DFT results

Q: What does r2SCAN+rVV10 give for a (110) slab of thallium gallium ditelluride in I4/mcm, No. 140 (remark: may be polar)?
A: The surface energy is 0.60 J m-2.

Task: estimate the r²SCAN result for a (001) slab of cobalt aluminum silicide Co5Al4Si in P4/mmm, No. 123.
Answer: WF 4.71 eV

Task: estimate the r²SCAN result for the (11-21) surface of BaMgO2 in P3121.
Answer: surface energy 1.09 J m-2

Q: What does r²SCAN give for calcium hexafluoroplumbate(IV) in Fm-3m, No. 225?
A: The ρ_calc is 3.74 g/cm^3, the E_hull (compound itself excluded from the hull) is 8 meV atom⁻¹ and the cohesive energy per atom is 4.17 eV atom⁻¹.

Q: What does r²SCAN give for a (10-11) slab of iron aluminum silicide Fe4AlSi3 in R3, No. 146?
A: The surface energy is 2.02 J m-2.

Task: estimate the r²SCAN result for double perovskite LuO6RuSr2.
Answer: bulk modulus K 156 GPa

Q: What does r²SCAN give for the thallium nickel sulfide TlNi2S2 in I4/mmm, No. 139 (remark: the magnetic order is undecided)?
A: The largest atomic magnetic moment is 1.02 μ_B, the μ_0M_s is 0.00 T, the abs((N_↑ − N_↓)/(N_↑ + N_↓)) at E_F is 0.00 % and the energetic preference for ferromagnetism over the lowest-lying alternative ordering is -2 meV per magnetic atom.

Q: What does r²SCAN give for ordered Zr0.5Ti0.5B2 in P6/mmm, No. 191?
A: The net magnetization is 0.00 μ_B/atom.

Task: estimate the r²SCAN result for AuCu3-type Tl3Y.
Answer: ρ_calc 11.00 g/cm^3, E_hull (compound itself excluded from the hull) -21 meV atom⁻¹, cohesive energy per atom 2.89 eV atom⁻¹ and DOS at the Fermi level 0.49 per eV per atom

Task: estimate the AFQMC on cohesion (against r2SCAN+rVV10) result for In2SiTe in I-42d, No. 122.
Answer: change in cohesive energy on going from DFT to auxiliary-field QMC -0.08 eV atom⁻¹

Task: estimate the r²SCAN result for Fe4Ni5 in I4/mmm.
Answer: G-modulus 85 GPa and Young modulus 224 GPa

Task: estimate the r2SCAN+U result for the silver vanadium oxide Ag3V4O12 in C2, No. 5.
Answer: net magnetization 0.05 μ_B/atom

Q: What does the RPA on formation and cohesion (on r2SCAN's orbitals) give for ScMn2Al5 in I4/mmm (remark: from α-Mn)?
A: The RPA-calculated E_form is -0.36 eV atom⁻¹.

Task: estimate the r²SCAN result for O13P4Y2 in C2/c, No. 15.
Answer: net magnetization 0.00 μ_B/atom

Task: estimate the HSE result for rhodium diarsenide in P21/c, No. 14.
Answer: computed energy gap 0.72 eV
When it is measured, the optical gap is 1.15 eV (powder, 298 K, diffuse reflectance).

Q: What does r²SCAN give for GeSiO4 in P3121?
A: The net magnetization is 0.00 μ_B/atom.

Task: estimate the r2SCAN+rVV10 result for δ-Y2S3 in P21/m.
Answer: G-modulus 34 GPa and Young modulus 88 GPa

Task: estimate the r2SCAN+rVV10 result for ordered Mg0.5Cd0.25Zn0.25S in I-42m, No. 121.
Answer: computed energy gap 2.90 eV

Task: estimate the r²SCAN result for the calcium platinum germanide Ca3Pt4Ge4 in Immm, No. 71.
Answer: ρ_calc 9.57 g/cm^3, E_hull (compound itself excluded from the hull) 79 meV atom⁻¹, cohesive energy per atom 4.88 eV atom⁻¹ and DOS at the Fermi level 0.42 per eV per atom

Q: What does r²SCAN give for MnFeGa intermetallic in P63/mmc, No. 194?
A: The net magnetization is 2.00 μ_B/atom.

Q: What does r2SCAN+rVV10 give for the barium yttrium oxide Ba3Y4O9 in R-3m, No. 166?
A: The net magnetization is 0.00 μ_B/atom.

Q: What does G0W0@HSE06 with spin-orbit coupling give for GeSc2Te in R-3m, No. 166?
A: The E_inv (G0W0, negative for inverted bands) is 0.53 eV and the energy margin of the topological classification (G0W0) is 0.53 eV.

Q: What does HSEsol give for LaV3O9 in C2221?
A: The computed direct gap E_g^dir is 4.33 eV, the ρ_calc is 3.50 g/cm^3 and the E_hull (compound itself excluded from the hull) is 32 meV atom⁻¹.

Task: estimate the r²SCAN result for the niobium chromium germanide NbCrGe in P-62m, No. 189.
Answer: largest atomic magnetic moment 2.68 μ_B, μ_0M_s 0.59 T, abs((N_↑ − N_↓)/(N_↑ + N_↓)) at E_F 69 % and energetic preference for ferromagnetism over the lowest-lying alternative ordering 32 meV per magnetic atom

Task: estimate the r²SCAN result for the lanthanum copper ruthenium oxide LaCu3Ru4O12 in Im-3, No. 204.
Answer: formation energy -1.39 eV atom⁻¹

Q: What does r2SCANh give for the bismuth nickel oxide Bi2NiO6 in P42/mnm, No. 136?
A: The computed energy gap is 0.47 eV.

Task: estimate the r²SCAN result for Mg2N8Si5 in Pmn21, No. 31.
Answer: G-modulus 105 GPa and Young modulus 267 GPa

Task: estimate the r²SCAN result for a (33-1) slab of Mg3SeTe2 in Cc, No. 9.
Answer: surface energy 0.42 J m-2

Q: What does r²SCAN give for Al2Ca3Ge3O12 garnet?
A: The bulk modulus K is 155 GPa.

Q: What does the RPA on formation and cohesion (on r2SCAN's orbitals) give for Ca2In intermetallic in Pnma, No. 62 (remark: from fcc In)?
A: The RPA-calculated E_form is -0.36 eV atom⁻¹.

Task: estimate the r2SCAN+rVV10 result for kröhnkite-type Na2Cd(SO4)2·2H2O.
Answer: mean atomic volume 10.4 Å³ per atom
Experiment gives Na2Cd(SO4)2·2H2O (P21/c) a volume of 10.84 Å³/atom (diffraction).

Q: What does r²SCAN give for Sr5Ag2O8 in I4/mmm?
A: The net magnetization is 0.00 μ_B/atom.